L12 La3In (space group Pm-3m), -1% biaxial strain in the (110) plane / PBE / average volume per atom: 32 Å³/atom [experimental value: unstrained La3In (Pm-3m): volume = 32.88 Å³/atom (diffraction)]
Cd$_2$WGeO$_6$ (space group R3) / LDA / average volume per atom: 12 Å³/atom
γ-TiCu (space group P4/nmm) / PBEsol / average volume per atom: 14 Å³/atom [experimental value: volume = 14.22 Å³/atom (diffraction)]
Hf$_3$Zr$_3$Al$_6$C$_{10}$ (space group P3m1), +1.5% (11$\bar{2}$0) biaxial strain / r²SCAN / average volume per atom: 12 Å³/atom